DFT results

Q: What does DFT (r2SCAN) give for Ca5ZnO6 [C2/m]?
A: The cell length a is 5.769 angstrom, the b-axis length is 10.01 angstrom and the c lattice constant is 5.758 angstrom.

Task: estimate the hybrid DFT (HSE06) result for Hg₂Te₃Zn [Cc, #9].
Answer: cell length a 7.853 angstrom, b-axis length 13.63 angstrom, c lattice constant 7.853 angstrom, ρ_calc 7.114 g cm⁻³, mean nearest-neighbour (NN) spacing 2.723 angstrom and conventional unit-cell parameter β 109.3 deg

Task: estimate the DFT (r2SCAN) result for a W dopant on a Co site in CsCl-type cobalt monosilicide (12.5% W substitution).
Answer: cell length a 2.802 angstrom, average distance from the dopant site to its 8 nearest neighbors 2.472 angstrom and ΔV/V (per-atom volumes) 4.372 %

Task: estimate the DFT (r2SCAN) result for I substituting for Se (site 4 of 4) in Cd2SeTe [Cm] (1 in 8).
Answer: cell length a 30.56 angstrom, b-axis length 4.547 angstrom, c lattice constant 7.855 angstrom, average distance from the dopant site to its 4 nearest neighbors 3.076 angstrom and ΔV/V (per-atom volumes) 3.033 %

Q: What does DFT (r2SCAN) give for a Cl dopant on a S site in CuInMg₂S₄ [I4̄2m, #121] (sublattice concentration 1/16)?
A: The cell length a is 5.631 angstrom, the c lattice constant is 11.26 angstrom, the average distance from the dopant site to its 4 nearest neighbors is 2.686 angstrom and the ΔV/V (per-atom volumes) is 1.684 %.

Task: estimate the DFT (r2SCAN) result for AsHfPd [P6̄2m, #189].
Answer: cell length a 6.696 angstrom, c lattice constant 3.935 angstrom, ρ_calc 11.73 g cm⁻³, mean nearest-neighbour (NN) spacing 2.576 angstrom and shortest interatomic distance d_min 2.489 angstrom

Task: estimate the DFT (r2SCAN) result for As₃Ga₂In₄Sb₃ [P1, #1].
Answer: cell length a 4.383 angstrom, b-axis length 8.782 angstrom and c lattice constant 9.743 angstrom

Task: estimate the DFT (PBEsol) result for an Ag dopant on an In site in Co₂CrIn [Fm3̄m, #225] (sublattice concentration 1/8).
Answer: cell length a 5.870 angstrom, average distance from the dopant site to its 8 nearest neighbors 2.538 angstrom and ΔV/V (per-atom volumes) -0.774 %

Q: What does DFT (r2SCAN) give for CoIrNb [Cmcm, #63]?
A: The cell length a is 4.231 angstrom, the b-axis length is 7.329 angstrom, the c lattice constant is 5.345 angstrom, the ρ_calc is 13.79 g cm⁻³, the mean nearest-neighbour (NN) spacing is 2.519 angstrom and the avg. distance from Nb to its 11 NNs is 2.671 angstrom.

Q: What does DFT (r2SCAN) give for Ba₂HfO₆Y [Fm3̄m, #225]?
A: The cell length a is 8.595 angstrom.

Q: What does DFT (r2SCAN) give for Cd substituting for Nb (3-fold site) in Ba5Nb4O15 [P-3m1] (1 in 4)?
A: The cell length a is 5.816 angstrom, the c lattice constant is 12.04 angstrom, the average distance from the dopant site to its 3 nearest neighbors is 2.257 angstrom and the ΔV/V (per-atom volumes) is 2.072 %.

Q: What does DFT (r2SCAN) give for a Ta dopant on a Nb site in Nb₄O₁₂Sr₃ [Im3̄, #204] (sublattice concentration 1/8)?
A: The cell length a is 7.994 angstrom, the average distance from the dopant site to its 6 nearest neighbors is 1.991 angstrom and the ΔV/V (per-atom volumes) is -0.013 %.

Task: estimate the DFT (r2SCAN) result for an Au dopant on a Mg site (5-fold site) in magnesium boron nitride [P4/mmm, #123] (sublattice concentration 1/24).
Answer: cell length a 3.087 angstrom, c lattice constant 7.902 angstrom, average distance from the dopant site to its 5 nearest neighbors 2.467 angstrom and ΔV/V (per-atom volumes) 0.908 %

Task: estimate the DFT (r2SCAN) result for a La dopant on a Ba site in BaGeO₄Sr [P2₁/m, #11] (25% La substitution).
Answer: cell length a 5.832 angstrom, b-axis length 6.048 angstrom and c lattice constant 7.208 angstrom

Task: estimate the DFT (PBEsol) result for Fe substituting for Ti (15-fold site) in Ti3SnN [Cmcm] (1 in 18).
Answer: cell length a 3.082 angstrom, b-axis length 11.42 angstrom, c lattice constant 8.235 angstrom, average distance from the dopant site to its 2 nearest neighbors 2.018 angstrom and ΔV/V (per-atom volumes) -0.795 %

Task: estimate the DFT (r2SCAN) result for a vanadium dopant on a Sc site (site 3 of 3) in O₂Sc₅ [P1̄, #2] (sublattice concentration 1/20).
Answer: cell length a 5.475 angstrom, b-axis length 6.103 angstrom, c lattice constant 7.574 angstrom, average distance from the dopant site to its 3 nearest neighbors 2.195 angstrom and ΔV/V (per-atom volumes) -2.032 %

Task: estimate the hybrid DFT (HSE06) result for aluminum antimonide [P4₂/mnm, #136].
Answer: cell length a 7.521 angstrom, c lattice constant 4.373 angstrom, ρ_calc 3.994 g cm⁻³, mean nearest-neighbour (NN) spacing 2.659 angstrom and avg. distance from Al to its 4 NNs 2.676 angstrom
Experiment gives AlSb (zincblende, F-43m) a density of 4.22 g/cm³.

Task: estimate the rVV10 result for a Co dopant on a Pd site in palladium diselenide [P2₁/c, #14] (sublattice concentration 1/12).
Answer: cell length a 4.084 angstrom, b-axis length 6.044 angstrom, c lattice constant 6.146 angstrom, average distance from the dopant site to its 4 nearest neighbors 2.412 angstrom and ΔV/V (per-atom volumes) -5.184 %

Q: What does DFT (r2SCAN) give for Al substituting for In in Sr2Au4InSn3 [P-4m2] (1 in 4)?
A: The cell length a is 4.681 angstrom, the c lattice constant is 11.29 angstrom, the average distance from the dopant site to its 4 nearest neighbors is 2.620 angstrom and the ΔV/V (per-atom volumes) is -0.958 %.

Q: What does DFT (r2SCAN) give for AgBiIn [Immm, #71]?
A: The cell length a is 4.236 angstrom, the b-axis length is 5.957 angstrom, the c lattice constant is 11.89 angstrom, the ρ_calc is 9.554 g cm⁻³, the mean nearest-neighbour (NN) spacing is 2.913 angstrom and the shortest interatomic distance d_min is 2.884 angstrom.

Task: estimate the DFT (r2SCAN) result for a Ru dopant on a Zn site in wurtzite zinc sulfide (sublattice concentration 1/18).
Answer: cell length a 3.800 angstrom, c lattice constant 6.274 angstrom and ΔV/V (per-atom volumes) 0.131 %

Q: What does DFT (r2SCAN) give for PtS₂SnTe₂ [Imm2, #44]?
A: The cell length a is 7.662 angstrom, the b-axis length is 7.843 angstrom, the c lattice constant is 10.65 angstrom, the ρ_calc is 6.569 g cm⁻³, the mean nearest-neighbour (NN) spacing is 2.560 angstrom and the avg. distance from Pt to its 6 NNs is 2.572 angstrom.

Task: estimate the DFT (r2SCAN) result for an Al dopant on a Zn site (site 1 of 4) in BeTe₈Zn₇ [Amm2, #38] (sublattice concentration 1/14).
Answer: cell length a 8.658 angstrom, b-axis length 8.611 angstrom, c lattice constant 12.05 angstrom, average distance from the dopant site to its 4 nearest neighbors 2.669 angstrom and ΔV/V (per-atom volumes) 1.064 %

Task: estimate the DFT (r2SCAN) result for a H dopant on an O site in anatase titanium dioxide (sublattice concentration 1/20).
Answer: cell length a 3.793 angstrom, c lattice constant 9.513 angstrom, average distance from the dopant site to its 3 nearest neighbors 2.046 angstrom and ΔV/V (per-atom volumes) 0.077 %

Q: What does DFT (r2SCAN) give for an Al dopant on an In site (next to 4 Ag and 8 Ti) in AgIn₃Ti₄ [Fmmm, #69] (sublattice concentration 1/12)?
A: The cell length a is 5.873 angstrom, the b-axis length is 5.877 angstrom, the c lattice constant is 16.90 angstrom, the average distance from the dopant site to its 12 nearest neighbors is 2.892 angstrom and the ΔV/V (per-atom volumes) is -0.934 %.

Task: estimate the rVV10 result for SSe₃TiZr [P1, #1].
Answer: cell length a 3.668 angstrom, b-axis length 6.365 angstrom, c lattice constant 7.152 angstrom, ρ_calc 4.761 g cm⁻³, mean nearest-neighbour (NN) spacing 2.554 angstrom and avg. distance from Ti to its 6 NNs 2.570 angstrom

Task: estimate the DFT (PBEsol) result for a Gd dopant on a Mo site in molybdenum diphosphide [Cmc2₁, #36] (sublattice concentration 1/12).
Answer: cell length a 3.172 angstrom, b-axis length 11.24 angstrom, c lattice constant 4.979 angstrom, average distance from the dopant site to its 7 nearest neighbors 2.642 angstrom and ΔV/V (per-atom volumes) 2.966 %

Q: What does DFT (r2SCAN) give for BaCu₂Ni [R3̄m, #166]?
A: The cell length a is 4.179 angstrom and the c lattice constant is 16.32 angstrom.

Q: What does DFT (r2SCAN) give for B₂CaLaNi₆Pt₂ [P6/mmm, #191]?
A: The cell length a is 5.153 angstrom and the c lattice constant is 7.026 angstrom.

Q: What does DFT (r2SCAN) give for In6P3As2Sb [P1]?
A: The cell length a is 6.079 angstrom, the b-axis length is 7.448 angstrom and the c lattice constant is 8.597 angstrom.

Q: What does r²SCAN+rVV10 give for As substituting for Te (site 8 of 8) in W2TiMoTe8 [P3m1] (1 in 24)?
A: The cell length a is 3.583 angstrom, the c lattice constant is 27.95 angstrom, the average distance from the dopant site to its 3 nearest neighbors is 2.526 angstrom and the ΔV/V (per-atom volumes) is -1.180 %.

Q: What does DFT (r2SCAN) give for Heusler AlHfPd₂?
A: The cell length a is 6.379 angstrom, the ρ_calc is 10.71 g cm⁻³, the mean nearest-neighbour (NN) spacing is 2.762 angstrom and the shortest interatomic distance d_min is 2.762 angstrom.
Experiment gives AlHfPd2 (Fm-3m) a = 6.376 Å (polycrystal, powder XRD).